Calculations on rock-salt KF with PBE+SOC yield a calculated energy gap of 6.24 eV. As measured, KF (Fm-3m) has a band gap of 10.7 eV (rocksalt).
Calculations on monoclinic tantalum vanadium selenide (TaVSe5) [Pm] with GLLB-SC yield a directionally averaged hole effective mass (harmonic mean) of 1.302 m_0.
With r2SCAN, we obtain for rutile TiO2 [P4_2/mnm] ((001) biaxial strain, ε = +2.25%) a minimum optical phonon frequency ω_min at the Γ point (imaginary modes negative) of 19.46 cm-1.
Calculations on BaSrHfTiO6 [P4/nmm] (-2.25% biaxial strain in the (001) plane, other dimensions held) with PBEsol (remark: doubtful) yield a directionally averaged hole effective mass (harmonic mean) of 1.236 m_0.
Calculations on ScGaSe2Te [R3m] with rev-vdW-DF2 yield a cell volume per atom of 25.2 Å^3/atom.
Calculations on rhombohedral BaTiO3 [R3m] with HSE06 yield a calculated energy gap of 3.84 eV. Measurements on BaTiO3 (P4mm) find a band gap of 3.2 eV.
Calculations on tetragonal NaAgHI [P4mm] (in the KNaHI lattice) with HSE06@PBE yield a calculated energy gap of 1.65 eV.
Calculations on monoclinic titanium vanadium molybdenum nitride (Ti2VMoN4) [Cm] ((010) biaxial strain, ε = +3.6%) with GFN1-xTB (tight binding) yield an E(ε) − E(0) of 24.91 meV per atom and a half-trace of the in-plane stress tensor (compression negative) of 10.97 GPa.